{"compound": "triclinic C8H10N4O2", "space_group": "P-1, no. 2", "lab value": "volume 9.68 Å³/atom (diffraction)", "method": "r2SCAN+rVV10", "volume per atom [A^3/atom]": 8.8}
{"compound": "orthorhombic CaCuGa", "space_group": "Imm2, no. 44", "method": "r²SCAN", "volume per atom [A^3/atom]": 19.4}
{"compound": "orthorhombic Mg2Zn3Ga", "space_group": "Fmmm, no. 69", "method": "r²SCAN", "volume per atom [A^3/atom]": 16.9}
{"compound": "orthorhombic SrNi10P6", "space_group": "Pnma, no. 62", "lab value": "volume 13.30 Å³/atom (diffraction)", "method": "r²SCAN", "volume per atom [A^3/atom]": 13.0}
{"compound": "monoclinic Na3Ho2ScSe6", "space_group": "C2/m, no. 12", "method": "r2SCAN+rVV10", "volume per atom [A^3/atom]": 24.1}
{"compound": "orthorhombic CaCuAl", "space_group": "Pnma, no. 62", "method": "r²SCAN", "volume per atom [A^3/atom]": 19.7}
{"compound": "Y2PdZn16", "space_group": "R3m", "method": "r²SCAN", "volume per atom [A^3/atom]": 15.5}
{"compound": "orthorhombic ErPt3Al5", "space_group": "Pnma, no. 62", "lab value": "volume 16.74 Å³/atom (293 K, diffraction)", "method": "r²SCAN", "volume per atom [A^3/atom]": 16.9}
{"compound": "tetragonal La2CoZnIn", "space_group": "P4/mmm, no. 123", "method": "r²SCAN", "volume per atom [A^3/atom]": 25.6}
{"compound": "tetragonal Ti2NbZn", "space_group": "I4/mmm, no. 139", "method": "r²SCAN", "volume per atom [A^3/atom]": 16.4}
{"compound": "tetragonal Sr5Ge3F", "space_group": "I4/mcm, no. 140", "method": "r²SCAN", "volume per atom [A^3/atom]": 28.9}
{"compound": "orthorhombic ZrFe4Ge2", "space_group": "Pnnm, no. 58", "method": "r²SCAN", "volume per atom [A^3/atom]": 14.2}
{"compound": "monoclinic Sr2Pd3In2", "space_group": "C2/m, no. 12", "method": "r²SCAN", "volume per atom [A^3/atom]": 23.9}
{"compound": "cubic Y12MgNi6", "space_group": "Im-3, no. 204", "method": "r²SCAN", "volume per atom [A^3/atom]": 24.6}
{"compound": "orthorhombic CaHf2F11", "space_group": "Ibam, no. 72", "method": "r²SCAN", "volume per atom [A^3/atom]": 14.9}
{"compound": "CaNiO3", "space_group": "P63/mmc", "method": "r2SCAN+U", "volume per atom [A^3/atom]": 10.9}
{"compound": "monoclinic KInF3", "space_group": "C2/m, no. 12", "method": "r²SCAN", "volume per atom [A^3/atom]": 18.5}
{"compound": "monoclinic CuSbS2", "space_group": "Cc, no. 9", "lab value": "CuSbS2 (Pnma): volume 20.69 Å³/atom (diffraction)", "method": "r²SCAN", "volume per atom [A^3/atom]": 21.6}
{"compound": "tetragonal Ti4Co5Cu", "space_group": "P4/mmm, no. 123", "method": "r²SCAN", "volume per atom [A^3/atom]": 12.9}
{"compound": "monoclinic LiRhI4", "space_group": "C2/m, no. 12", "method": "r2SCAN+rVV10", "volume per atom [A^3/atom]": 29.9}
{"compound": "LaTi2Co2", "space_group": "I4/mmm", "method": "r²SCAN", "volume per atom [A^3/atom]": 17.6}
{"compound": "orthorhombic KNaMgH4", "space_group": "Cmcm, no. 63", "method": "r²SCAN", "volume per atom [A^3/atom]": 13.9}
{"compound": "tetragonal Ti3CuGa2", "space_group": "P4/mmm, no. 123", "method": "r²SCAN", "volume per atom [A^3/atom]": 15.1}
{"compound": "cubic V3W5", "space_group": "Im-3m, no. 229", "method": "r²SCAN", "volume per atom [A^3/atom]": 14.8}